First-principles data

With PBE, we obtain for wurtzite CdSe (P63mc, no. 186) (uniaxial strain ε = +2% along [0001]) a volume of 30.3 Å3/atom. In the lab, unstrained CdSe (P63mc) shows a volume of 28.05 Å³/atom (diffraction).
With PET-OMAD-S (machine-learned potential), we obtain for SnSi4Ge5 (I-4m2, no. 119) (biaxially strained by +3% in the (001) plane) a volume of 23.2 Å3/atom.